1. rocksalt indium phosphide in Fm-3m: PBE polycrystalline longitudinal sound velocity 4.604 km/s, shear sound speed (polycrystalline) 2.497 km/s, elastic Debye temperature θD 299.7 K [experimental value: InP (F-43m): longitudinal speed of sound = 5.16 km/s, transverse speed of sound = 3.1 km/s, Debye temperature = 420 K]
2. CuO in Fm-3m: LDA (VWN) near-Fermi-level density of states (DOS, window half-width ≈ 0.2 eV) 0.749 states/eV per atom, mean Fermi velocity ⟨vF⟩ 4.609 10⁵ m/s
3. trigonal Ca₃HfTi₂O₉ in P-3m1, at the lattice parameters of Sr₃HfTi₂O₉: mBJ CBM effective mass 0.96 m0
4. rhombohedral Ag₆InAuS₄ in R-3: PBE (remark: doubtful: it includes the strain energy of another functional's geometry) formation energy from the elements 0.05 eV atom⁻¹
5. cubic STO in Pm-3m, under uniaxial strain of -1.2% in the [111] direction: LDA mean electronic dielectric constant ε∞ 6.386 [experimental value: unstrained SrTiO3 (cubic perovskite, Pm-3m): electronic permittivity = 5.1 (single crystal, ellipsometry)]
6. MgZn3O4 in I-42m, +1.5% biaxial strain in the (001) plane: PBE (remark: doubtful) static relative permittivity 9.1
7. trigonal ordered W₀.₇₅Mo₀.₂₅S₁.₅Se₀.₅ in P3m1: optB88-vdW average volume per atom 19.0 Å³ per atom
8. trigonal ordered MoS₁.₅Se₀.₅ in P-3m1, (0001)-plane biaxial strain: +3%, cell clamped out of plane: GFN1-xTB (tight binding) (remark: doubtful: it relaxed to a cell whose proportions differ from the given one's by over 8%) directionally averaged hole effective mass (harmonic mean) 1.184 m0, energy relative to the unstrained structure 17.94 meV/atom, average in-plane stress (σxx + σyy)/2 (tensile > 0) 4.894 GPa